Task: estimate the optB88-vdW result for inverse spinel iron orthotitanate (#74) (remark: in the model cell's axes, which needn't be the real crystal's).
Answer: elastic stiffness constant C<sub>11</sub> 210 GPa, elastic stiffness constant C<sub>12</sub> 121 GPa, elastic stiffness constant C<sub>13</sub> 137 GPa, elastic stiffness constant C<sub>33</sub> 219 GPa, elastic stiffness constant C<sub>44</sub> 42.2 GPa and elastic stiffness constant C<sub>66</sub> 26.6 GPa

Task: estimate the PBE0 result for Sb2O5 (C2/c).
Answer: enthalpy of formation -1.26 eV per atom
When Sb2O5 (C2/c) is measured, the formation enthalpy is -230 kcal/mol (298 K).

Q: What does r2SCANh give for Na<sub>7</sub>Co<sub>2</sub>O<sub>6</sub> (sodium cobalt oxide) (#15)?
A: The unit-cell parameter a is 14.448 Å, the b lattice parameter is 5.712 Å, the c is 10.499 Å and the angle β between lattice vectors a and c is 105.42 deg.

Q: What does r2SCAN+rVV10 give for Nb<sub>2</sub>CAs MAX phase?
A: The unit-cell parameter a is 3.334 Å and the c is 11.866 Å.
Experimentally, it has a = 3.324 Å (powder, X-ray diffraction).